* calcite-type GaBO3: PBEsol cell parameter a 4.590 Å, unit-cell parameter c 14.17 Å, density 4.952 g/cm³, average distance from each atom to its closest neighbor 1.505 Å, minimum first-shell distance around O 1.382 Å, largest O–ligand distance in the first coordination shell 1.382 Å; vs experimental value: a = 4.571, c = 14.192 Å (single crystal, 293 K, single-crystal X-ray diffraction)
* rhombohedral BiSrO3 (R3): r2SCAN atomic volume 16.2 A^3/atom; vs experimental value: BiSrO3 (P21/c): volume 15.38 Å³/atom (diffraction)
* rhombohedral GaMg2Ag (R3m): PBEsol avg. Fermi velocity v_F 8.517 10⁵ m/s, polycrystalline shear modulus in the Voigt-Reuss-Hill approximation 24.07 GPa, E_Hill 63.43 GPa, elastic stiffness constant C11 80.53 GPa, elastic stiffness constant C12 48.25 GPa, elastic stiffness constant C13 34.45 GPa
* MgZnSb2O7 (C2): MACE-MPA-0 (machine-learned potential) frequency of the highest optical mode at Γ in the computed cell 854.6 1/cm, mixing energy relative to Mg2Sb2O7 and Zn2Sb2O7 in the C2/m structure 3.533 meV per atom
* tetragonal Pb3Y6O2 (I4/mmm): r2SCAN average DOS within approximately ±0.4 eV of the Fermi level 0.496 states/eV per atom
* rhombohedral AuLaO2 (R-3m), 12 GPa: PET-OMAD-S (machine-learned potential) (remark: doubtful: it relaxed to a cell whose proportions differ from the given one's by over 8%) atomic volume 17.0 A^3/atom
* SnGe2Si5 (Pmm2), -2.4% biaxial strain in the (100) plane: GFN1-xTB (tight binding) atomic volume 23.1 A^3/atom
* orthorhombic ordered YFe2Si1.5Ge0.5 (Amm2), (001)-plane biaxial strain: +1.2%: HSE06 average DOS within approximately ±0.2 eV of the Fermi level 0.351 states/eV per atom, E(ε) − E(0) 4.618 meV per atom, average in-plane normal stress (+ tensile, − compressive) 4.163 GPa
* hexagonal WP (P-6m2): PBEsol E_form -0.50 eV atom⁻¹
* HfZr2S3Se3 (P3m1): PBEsol hole eff. mass (directional harmonic avg.) 0.290 m_e
* orthorhombic ordered Hf0.25Ti0.75N (Pmm2): MACE-MPA-0 (machine-learned potential) atomic volume 10.1 A^3/atom
* tetragonal OsScLa (P4/nmm): HSE12 average DOS within approximately ±0.2 eV of the Fermi level 0.480 states/eV per atom
* orthorhombic SnAu (Pnma): vdW-DF-C09 (remark: doubtful: it relaxed to a cell whose proportions differ from the given one's by over 8%) E_form -0.14 eV atom⁻¹; vs experimental value: SnAu (hexagonal, P63/mmc): formation enthalpy -30.5 kJ/mol (298 K)
* orthorhombic VYO4 (Cmcm): PBEsol S-wave velocity of the polycrystalline material 2.999 km/s, elastic-constant Debye temperature T_D 405.8 K
* tetragonal Al3NAs2 (I-4m2), (001) plane strained biaxially by +4.5%, remaining dimensions unchanged: revM11 calculated lowest direct band-gap energy E_dir 5.755 eV
* rhombohedral Mo2HfTi2 (R-3m): PBEsol (remark: without LO-TO splitting) ω_max(Γ) 234 1/cm
* hexagonal RhV2C (P6_3/mmc): HSE06 calculated energy gap 0.00 eV
* CaCdSn3O8 (Cm), on the lattice of SrCaSn3O8: MGGAC calculated energy gap 2.68 eV
* tetragonal ordered ZrTa0.5Nb0.5Ge (P-4m2): HISS+SOC atomic volume 18.4 A^3/atom
* CdMg4O5 (I-4m2): r2SCAN0 calculated energy gap 4.43 eV
* tetragonal AlPd6Ta (P4/mmm): PBEsol lowest optical-branch frequency at the BZ center (negative for an imaginary mode) 108.2 1/cm
* Rb2N2F (C2/m): r2SCAN atomic volume 21.5 A^3/atom
* orthorhombic Al2S2Se (Imm2): LDA atomic volume 21.4 A^3/atom
* Cr2Pt4NiPd (I4/mmm): r2SCAN E_form -0.27 eV atom⁻¹